Lu2Ni6Zn11 in R-3m, no spin; r²SCAN; volume: 13.9 Å³/atom
trigonal Nd2Mg3Te5 in P-3m1, trigonal; r²SCAN+rVV10 (remark: 4f moments left out); magnetic moment: 0.00 μB/atom
Sr4CrOsTc2O12 in P-1; r²SCAN; volume: 12.1 Å³/atom
BaMn3P3 in Pmm2; r²SCAN; largest atomic moment: 3.78 μB; magnetisation: 0.32 T; size of the spin polarisation at Fermi level: 87 %; lead of parallel spins over the best other order: -262 meV per magnetic atom
tetragonal Na3SbS4; HSE06; magnetic moment: 0.00 μB/atom
monoclinic Si3BN5 in C2/m, monoclinic; r²SCAN; volume: 10.4 Å³/atom
Li3Mn2CoP3 in P4/nmm; r²SCAN; density: 3.43 g/cm³; cohesive energy: 3.58 eV/atom; states at Fermi level: 0.101 per eV per atom
monoclinic MnO(OH) in Cm, monoclinic; r²SCAN+rVV10; volume: 9.1 Å³/atom [expt.: MnO(OH) (Pnma): volume = 8.72 Å³/atom (diffraction)]
orthorhombic ReMn2 in Cmcm, orthorhombic; PBE; volume: 12.2 Å³/atom
triclinic Ba3P4O13 in P1, triclinic; r²SCAN; magnetic moment: 0.00 μB/atom
triclinic Cs5BiO5 in P1, triclinic; HSE06; calculated least direct gap: 2.88 eV
rhombohedral CsSc2InSe4 in R-3m, rhombohedral; HSE06; calculated band gap: 1.21 eV
orthorhombic BaSc2OF6 in Cmmm, orthorhombic; HSE06; calculated band gap: 6.69 eV
tetragonal CdB2S4 in I-4, tetragonal; PBE; magnetic moment: 0.00 μB/atom
monoclinic YSe2 in P21/c, monoclinic; r²SCAN; shear modulus: 42 GPa; Young's modulus: 106 GPa
tetragonal MnClF2 in P4/mmm, tetragonal; r²SCAN; largest atomic moment: 3.37 μB; magnetisation: 0.68 T; size of the spin polarisation at Fermi level: 100 %; lead of parallel spins over the best other order: 29 meV per magnetic atom